1. BiCdBaH (No. 156): DD-RSH-CAM calculated smallest direct gap 0.891 eV
2. Zn2NbTi (No. 123), +2% uniaxial strain along [100]: r2SCAN meta-GGA lattice constant c 3.878 Å, density 7.238 g/cm³, mean distance to the nearest neighbour 2.770 Å, shortest distance from Ti to its first shell of neighbours 2.770 Å, longest distance from Ti to its first shell of neighbours 2.835 Å, mean transverse strain -0.647 %
3. Mg2BaAs2 (No. 70): DFT (PBEsol) calculated band gap 0.76 eV
4. Fe3Ti2S4 (No. 8): optB86b-vdW+SOC magnetic moment 0.80 μB/atom
5. ordered Ca2Pd2Mg0.5Zn0.5 (No. 12): DFT (PBEsol) elastic Debye temperature 279.1 K
6. cinnabar HgTe, +2% biaxial strain in the (11-20) plane: r2SCAN meta-GGA calculated smallest direct gap 1.231 eV [expt.: unstrained HgTe (F-43m): band gap 0 eV (a semimetal, at an unstated temperature)]
7. BeCd2ZnS4 (R3m), -2.4% uniaxial strain along [11-20]: PET-OMAD-S+D3(BJ) (machine-learned potential) volume 19.8 Å³/atom
8. ZnCuCa2 (No. 160): optPBE-vdW volume 28.0 Å³/atom
9. ZnAg2GeS3Te (No. 8), on the lattice of Ag2ZnSnS3Te: r2SCAN meta-GGA lowest optical phonon at the zone centre (negative if imaginary) 44.14 cm⁻¹
10. Sc5GaN6 (Cm): r2SCAN+D3(BJ)-ATM (remark: doubtful) hole mass (harmonic mean over directions) 2.730 m_e
11. rhombohedral KNbO3 (R3m), +2% biaxial strain in the (0001) plane: DFT-LDA mean electronic relative permittivity 5.125, long-wavelength refractive index (mean over directions) 2.264, birefringence (extraordinary less ordinary index) -0.152 [expt.: unstrained KNbO3 (Amm2): electronic permittivity 4.69, refractive index 2.3; unstrained KNbO3 (orthorhombic, Amm2): size of the birefringence 0.1323 (single crystal, at 1064 nm)]
12. Ta2V3Cr (R-3m): DFT (PBEsol) (remark: doubtful: the average over energy may be far from the value at the Fermi level itself, and can even change the other way) density of states within about 0.2 eV of the Fermi level 0.683 states/eV per atom